{"compound": "chalcostibite CuSbS2", "space_group": "Pnma", "system": "at 300 K", "method": "r2SCAN+rVV10", "lattice thermal conductivity κL in the a direction [W/m·K]": 3.7, "κ_lat (b axis) [W/m·K]": 4.8, "lattice thermal conductivity κl in the c direction [W/m·K]": 2.0, "measured": "thermal conductivity = 1.5 W/(m K) (300 K)"}